{"compound": "CGeO8SiSn", "space_group": "Imm2", "method": "SevenNet-l3i5 (machine-learned potential)", "volume [Å³/atom]": 13}
{"compound": "GeO6Si2", "space_group": "C2", "system": "+2.4% uniaxial strain along [001]", "method": "PBEsol", "electron effective mass [m_e]": 0.53}
{"compound": "AgLiPd2", "space_group": "Fm-3m", "method": "PET-OMat-S (machine-learned potential)", "volume [Å³/atom]": 16}
{"compound": "HfMgO5Ti", "space_group": "Amm2", "method": "SevenNet-0 (machine-learned potential)", "remark": "without LO-TO splitting", "highest zone-center phonon [cm-1]": 723}
{"compound": "Nb2N (diniobium nitride)", "space_group": "P-3m1", "method": "LDA", "lowest optical phonon at the zone centre (negative if imaginary) [cm⁻¹]": 163.9}
{"compound": "GeSi6Sn", "space_group": "Cm", "system": "Cm order with 50% unlike pairs", "method": "PBE", "formation energy [eV/atom]": 0.1}
{"compound": "Al3InN4", "space_group": "P3m1", "system": "on the lattice of InGa3N4", "method": "PBEsol", "remark": "without LO-TO splitting", "highest zone-center phonon [cm-1]": 752}
{"compound": "Cd2Te3Zn", "space_group": "Imm2", "method": "LDA", "elastic Debye temperature [K]": 185.3}
{"compound": "TiO2 (titanium dioxide)", "space_group": "P3221", "expt.": "TiO2 (P42/mnm): volume = 10.39 Å³/atom (diffraction)", "method": "PBEsol", "volume [Å³/atom]": 20}
{"compound": "AlGaIn2Se6", "space_group": "Cm", "method": "MACE-MPA-0 (machine-learned potential)", "remark": "without LO-TO splitting", "highest zone-center phonon [cm-1]": 407}
{"compound": "WAsI", "space_group": "P-6m2", "system": "at 1 GPa", "method": "PBE+D3(BJ)", "lattice constant a [Å]": 3.340, "lattice constant c [Å]": 12.67, "density [g/cm³]": 10.46, "mean distance to the nearest neighbour [Å]": 2.669, "shortest distance from I to its first shell of neighbours [Å]": 2.791, "longest distance from I to its first shell of neighbours [Å]": 2.791}
{"compound": "Bi2Pt3Se2", "space_group": "I213", "system": "+1% uniaxial strain along [110]", "method": "PBE", "density [g/cm³]": 11.79, "mean distance to the nearest neighbour [Å]": 2.570, "shortest distance from Pt to its first shell of neighbours [Å]": 2.462, "longest distance from Pt to its first shell of neighbours [Å]": 2.467, "mean transverse strain [%]": -0.413}
{"compound": "CuCo2O4", "space_group": "R3m", "method": "PBEsol", "volume [Å³/atom]": 9}
{"compound": "STeZn2", "space_group": "P3m1", "method": "PBEsol", "elastic constant C33 [GPa]": 122.5, "elastic constant C44 [GPa]": 21.64, "Poisson's ratio (Hill average)": 0.305, "longitudinal speed of sound in a polycrystal [km/s]": 4.319, "transverse speed of sound in a polycrystal [km/s]": 2.287, "elastic Debye temperature [K]": 265.8}
{"compound": "Mo2SeTe3", "space_group": "P3m1", "system": "-3% uniaxial strain along [0001]", "method": "rev-vdW-DF2", "lattice constant a [Å]": 3.485, "lattice constant c [Å]": 13.38, "density [g/cm³]": 7.712, "mean distance to the nearest neighbour [Å]": 2.669, "shortest distance from Se to its first shell of neighbours [Å]": 2.568, "longest distance from Se to its first shell of neighbours [Å]": 2.568}
{"compound": "ZrGe (zirconium monogermanide)", "space_group": "Cmcm", "method": "LAK", "remark": "doubtful: it includes the strain energy of another functional's geometry", "formation energy [eV/atom]": -0.5}
{"compound": "cubic perovskite lead metastannate", "expt.": "PbSnO3 (Fd-3m): volume = 15.39 Å³/atom (diffraction)", "method": "CHGNet 0.3.0 (machine-learned potential)", "volume [Å³/atom]": 14}
{"compound": "Ni2PAs", "space_group": "C2/m", "system": "at 4 GPa", "method": "PBE", "theoretical band gap [eV]": 0.0}
{"compound": "rutile FeF2", "space_group": "P42/mnm", "expt.": "a = 4.697, c = 3.309 Å (diffraction), density = 4.28 g/cm³ (rutile)", "method": "PBE", "lattice constant a [Å]": 4.726, "lattice constant c [Å]": 3.348, "density [g/cm³]": 4.168, "mean distance to the nearest neighbour [Å]": 1.996, "shortest distance from F to its first shell of neighbours [Å]": 1.996, "longest distance from F to its first shell of neighbours [Å]": 2.148}
{"compound": "Ge7Ni7PdSi", "space_group": "Pm", "system": "+0.8% biaxial strain in the (001) plane", "method": "PBE", "volume [Å³/atom]": 14}
{"compound": "CoGe2Ni3Si2", "space_group": "Pm", "method": "PBEsol", "lattice constant a [Å]": 5.291, "lattice constant b [Å]": 3.259, "lattice constant c [Å]": 5.721, "density [g/cm³]": 7.345, "mean distance to the nearest neighbour [Å]": 2.288, "β of the conventional cell [°]": 90.06}
{"compound": "Fe3AlB", "space_group": "Pm-3m", "method": "PBE", "density of states within about 0.2 eV of the Fermi level [states/eV per atom]": 0.692, "spin polarisation near the Fermi level [%]": -67.15, "largest spin moment on one atom [μB]": 1.460}
{"compound": "zinc-blende GaP", "space_group": "F-43m", "system": "-2% uniaxial strain along [110]", "expt.": "unstrained GaP (zincblende, F-43m): highest zone-centre phonon = 365 cm⁻¹ (quoted experimental phonon frequency)", "method": "PBE+D3", "remark": "without LO-TO splitting", "highest zone-center phonon [cm-1]": 358}
{"compound": "In3Na", "space_group": "Pm-3m", "method": "PBEsol", "longitudinal speed of sound in a polycrystal [km/s]": 2.978, "transverse speed of sound in a polycrystal [km/s]": 1.524, "elastic Debye temperature [K]": 175.2}
{"compound": "As2Te3Y4", "space_group": "P-43m", "method": "PET-MAD-S 1.6 (machine-learned potential)", "elastic constant C11 [GPa]": 39.88, "elastic constant C12 [GPa]": 31.83, "elastic constant C44 [GPa]": -2.78}
{"compound": "As3In6P2Sb", "space_group": "P3m1", "method": "r²SCAN", "volume [Å³/atom]": 23}
{"compound": "Cu2O (cuprous oxide)", "space_group": "R-3m", "system": "-1.2% uniaxial strain along [1-100]", "expt.": "unstrained Cu2O (Pn-3m): highest zone-centre phonon = 79 meV (Γ4- (Γ15-) mode)", "method": "PET-OMAD-S (machine-learned potential)", "remark": "without LO-TO splitting", "highest zone-center phonon [cm-1]": 710}
{"compound": "dhcp aluminum", "system": "+0.75% shear strain between [1-100] and [11-20]", "method": "PET-MAD-S 1.6 (machine-learned potential)", "energy relative to the unstrained cell [meV/atom]": 0.082, "shear stress [GPa]": 0.221}
{"compound": "rhombohedral aluminum fluoride", "system": "+2% biaxial strain in the (0001) plane", "method": "PBEsol", "energy relative to the unstrained cell [meV/atom]": 1.460}
{"compound": "Ge2N4Si", "space_group": "P21/m", "method": "LDA", "electron effective mass [m_e]": 0.36}
{"compound": "cubic perovskite BaMoO3", "space_group": "Pm-3m", "method": "PET-MAD-S 1.6 (machine-learned potential)", "longitudinal speed of sound in a polycrystal [km/s]": 6.351, "transverse speed of sound in a polycrystal [km/s]": 3.560, "elastic Debye temperature [K]": 499.3}
{"compound": "NbW5IrPt", "space_group": "Pmm2", "method": "revPBE", "remark": "doubtful: it includes the strain energy of another functional's geometry", "formation energy [eV/atom]": -0.1}